{"compound": "Rb2PbF6", "space_group": "P-3m1", "method": "r²SCAN", "remark": "without LO-TO splitting", "highest phonon wavenumber at q = 0 (without LO–TO splitting) [cm^-1]": 510}
{"compound": "Cs2SiF6", "space_group": "Fm-3m", "measured": "volume 19.52 Å³/atom (diffraction)", "method": "r²SCAN", "atomic volume [Å3/atom]": 19.5}